Calculated properties

triphylite (LiFePO<sub>4</sub>) | LAK | volume 10.5 Å3/atom [experimental value: volume = 10.41 Å³/atom (diffraction)]